DFT results

Formula  Space group  Case  Theory  Remark  Result  experiment
BeCu2I4  No. 121  neutral Be interstitial (Be_i), 35-atom host supercell, chemical potentials taken from the elemental phases  DFT (PBEsol)  -  formation energy 1.84 eV  -
V4GeSiN2  P-6m2  (11-20) surface, 5.9 Å film  DFT (r2SCAN)  -  WF 4.26 eV  -
Co5Mn  No. 123  (110) surface plane, slab thickness = 10.3 Å  hybrid DFT (HSE06)  doubtful  density of states N(E) averaged over approximately EF ± 0.2 eV 0.283 states/eV per atom  -
CMn2ScSi2Y  No. 8  (010) surface plane, slab thickness = 9.2 Å  DFT (r2SCAN)  -  density of states N(E) averaged over approximately EF ± 0.2 eV 0.556 states/eV per atom; DOS spin polarization near EF -2.98 %  -
KS2Sc  No. 166  (11-20) surface plane, slab thickness = 5.7 Å  DFT (LDA)  doubtful: it includes the strain energy of another functional's geometry  specific surface energy 0.87 J/m2  -
Mg8Au3Sn2  Cmmm  (110) surface, 7.6 Å film  DFT (r2SCAN)  -  mean nearest-neighbor separation 2.730 Å; slab thickness between the outermost nuclei 5.369 Å; minimum interatomic distance 2.651 Å  -
lanthanum oxide bromide  -  (101) film, ~14 Å thick  MGGAC  -  calculated band gap 4.25 eV  -
Pd2V  No. 71  -  PBEsol+SOC  -  density of states N(E) averaged over approximately EF ± 0.2 eV 0.820 states/eV per atom  -
CaYS2  P4/mmm  -  DFT (LDA)  -  density of states N(E) averaged over approximately EF ± 0.2 eV 0.292 states/eV per atom; ⟨vF⟩ 7.839 10⁵ m/s  -
AgAuK2Te2  No. 187  -  r²SCAN+D4+SOC  doubtful: it includes the strain energy of another functional's geometry  ΔHf -0.72 eV/atom  -
ordered PbSe0.4Te0.6  No. 139  (100) surface plane, slab thickness = 8.9 Å  DFT (LDA)  -  ionisation energy 4.88 eV  -
CaPt2ScTi  No. 119  Nb-on-Sc substitution (Nb_Sc), 1/5 substitution  BEEF-vdW  -  density of states N(E) averaged over approximately EF ± 0.4 eV 0.758 states/eV per atom  -
BaH6MgSr  No. 156  -  DFT (r2SCAN)  doubtful  electron effective mass m* 0.42 m0  -
silicon(IV) selenide  No. 14  Bi-on-Se substitution (Bi_Se) (site 2 of 4), 1/16 substitution  HISS  -  calculated energy of the lowest unoccupied state relative to the highest occupied state 1.362 eV; M_tot per cell 1 μ_B; largest atomic spin magnetic moment 0.338 μ_B  -
AgPt5Rh3  No. 42  -  MS-B86bl  -  density of states N(E) averaged over approximately EF ± 0.4 eV 1.540 states/eV per atom  -
Ag3F7Mn  No. 8  (010) surface plane, slab thickness = 3.5 Å  hybrid DFT (HSE06)  doubtful: this k-mesh is coarse for a metal  ionisation energy 7.59 eV  -
WMo4Si3  I4/mcm  -  hybrid DFT (HSE06)  -  calculated band gap 0.00 eV  -
Hf6NiTe2  No. 157  -  DFT (r2SCAN)  -  density of states N(E) averaged over approximately EF ± 0.4 eV 0.564 states/eV per atom  -
KLaNaNbO5  No. 129  -  r²SCAN+rVV10  -  atomic volume 15.2 Å^3/atom  volume = 15.55 Å³/atom (diffraction)
Pd5Pt  No. 187  (11-20) surface plane, slab thickness = 8.2 Å  TM  -  density of states N(E) averaged over approximately EF ± 0.2 eV 2.313 states/eV per atom  -
CoIr3Si2  No. 26  (110) surface plane, slab thickness = 3.5 Å  HSEsol  doubtful: it includes the strain energy of another functional's geometry  specific surface energy 2.66 J/m2  -
MoPtTiV  No. 216  (110) surface plane, slab thickness = 6.5 Å  DFT (r2SCAN)  -  mean nearest-neighbor separation 2.606 Å; slab thickness between the outermost nuclei 4.502 Å; minimum interatomic distance 2.562 Å  -
hexagonal tungsten silicide  No. 180  Gd-on-W substitution (Gd_W), 1/9 substitution  hybrid DFT (HSE06)  doubtful  M_tot per cell 7.253 μ_B; largest atomic spin magnetic moment 7.001 μ_B  -
indium gallium zinc oxide  No. 160  Sc-on-In substitution (Sc_In), 1/4 substitution  hybrid DFT (HSE06)  -  calculated largest Eg near the Fermi energy 3.288 eV; calculated energy of the lowest unoccupied state relative to the highest occupied state 3.288 eV  undoped InGaZnO4 (R-3m): band gap = 3.27 eV (powder, optical gap)